Calculated properties

We ran DFT (LDA) on Zn₂SSe in P4̄m2 and found that its cell volume per atom is 20 Å^3/atom.

We ran MACE-MPA-0 (machine-learned potential) on Pb2ScNbO6 in P4/mmm and found that its cell volume per atom is 14 Å^3/atom.

When TiO₂ in Pnma (+1.5% biaxial strain in the (010) plane) is calculated with Buckingham (force field) (remark: doubtful: it relaxed to a cell whose proportions differ from the given one's by over 8%), the cell volume per atom is 18 Å^3/atom. As measured, unstrained TiO2 (P42/mnm) has a volume of 10.39 Å³/atom (diffraction).

We ran DFT-PBEsol on antiperovskite GaMn₃C (spins alternating (111) planes) and found that its cell volume per atom is 11 Å^3/atom. When GaMn3C (Pm-3m) is measured, the volume is 11.83 Å³/atom (diffraction).

When InScN₂ in R3̄m (at 4 GPa) is calculated with PET-MAD-S 1.6+D3(BJ) (machine-learned potential), the cell volume per atom is 12 Å^3/atom.

When AlN in P63/mmc is calculated with rev-vdW-DF2, the cell volume per atom is 15 Å^3/atom. Experiment gives AlN (P63mc) a volume of 10.43 Å³/atom (diffraction).

We ran rVV10 on AuScO2 in P4/mmm and found that its cell volume per atom is 15 Å^3/atom.

When SiGe₃ in P3m1 (-1.5% biaxial strain in the (0001) plane) is calculated with DFT-PBEsol, the cell volume per atom is 22 Å^3/atom.

When SnSi₄Ge₅ in Imm2 is calculated with GFN1-xTB (tight binding), the cell volume per atom is 24 Å^3/atom.

When ScTaO4 in I41/a is calculated with MACE-MPA-0 (machine-learned potential), the cell volume per atom is 11 Å^3/atom.

When VCrO₃ in R3 is calculated with DFT-PBE, the cell volume per atom is 10 Å^3/atom.

We ran DFT-PBEsol on Sn₂PbBaO₆ in Amm2 (-4.5% biaxial strain in the (100) plane) and found that its cell volume per atom is 13 Å^3/atom.

We ran DFT-PBE on Sr4Bi3 in I-43d and found that its cell volume per atom is 38 Å^3/atom. As measured, it has a volume of 36.81 Å³/atom (diffraction).

When Co₆BP in C2 is calculated with DFT-PBE, the cell volume per atom is 10 Å^3/atom.

When AlAgB₄C₄ in P2/m is calculated with DFT-PBE, the cell volume per atom is 10 Å^3/atom.

We ran PBE+U on GdRbSiS₄ in P2₁ and found that its cell volume per atom is 27 Å^3/atom.

We ran MEAM (force field) on CuZr in R-3m and found that its cell volume per atom is 18 Å^3/atom.

We ran DFT-PBE on BiPbMn in Fddd and found that its cell volume per atom is 24 Å^3/atom.

We ran MEAM (force field) on Co in Im3̄m and found that its cell volume per atom is 11 Å^3/atom. Experiment gives Co (Fm-3m) a volume of 11.13 Å³/atom (291 K, diffraction).

We ran DFT-PBE on Ni₄YLuSi₄ in C2/m (+1.5% biaxial strain in the (001) plane) and found that its cell volume per atom is 15 Å^3/atom.

We ran DFT-PBE on Ru₃PbO₈ in C2/m and found that its cell volume per atom is 12 Å^3/atom.

When RuPdPt₂Ge₂Si₂ in Pm is calculated with MACE-MPA-0 (machine-learned potential), the cell volume per atom is 16 Å^3/atom.

We ran revTPSS on GaB3As4 in Pmm2 and found that its cell volume per atom is 16 Å^3/atom.

When GaAlIn₆S₈ in Amm2 (+2.4% biaxial strain in the (010) plane) is calculated with DFT (r2SCAN), the cell volume per atom is 26 Å^3/atom.

When NaH₂As₃O₉ in P1̄ (-1% biaxial strain in the (001) plane) is calculated with SevenNet-l3i5+D3(BJ) (machine-learned potential), the cell volume per atom is 12 Å^3/atom. Experimentally, unstrained NaH2As3O9 (P-1) has a volume of 11.56 Å³/atom (diffraction).

We ran DFT (LDA) on KCsO in F4̄3m (+1.6% biaxial strain in the (111) plane) and found that its cell volume per atom is 24 Å^3/atom.

We ran DFT-PBEsol on Bi₄P₂Te₅Se in P3m1 (-1% biaxial strain in the (10-10) plane) and found that its cell volume per atom is 29 Å^3/atom.

We ran DFT-PBE on InAgCs₂Cl₆ double perovskite and found that its cell volume per atom is 30 Å^3/atom. Experimentally, it has a volume of 28.68 Å³/atom (213 K, diffraction).

When Zn₅CdS₆ in P3m1 (at 1 GPa) is calculated with PBE+D3(BJ), the cell volume per atom is 20 Å^3/atom.

We ran MACE-MPA-0+D3(BJ) (machine-learned potential) on InGa2Al2N5 in R3m and found that its cell volume per atom is 12 Å^3/atom.

When anhydrite (CaSO₄) (-4.5% biaxial strain in the (010) plane) is calculated with DFT (LDA), the cell volume per atom is 11 Å^3/atom. In the lab, unstrained CaSO4 (Cmcm) shows a volume of 12.73 Å³/atom (diffraction).

When Ge3SiO8 in C2/m (+0.75% uniaxial strain along [100]) is calculated with PET-OMat-S+D3(BJ) (machine-learned potential), the cell volume per atom is 9 Å^3/atom.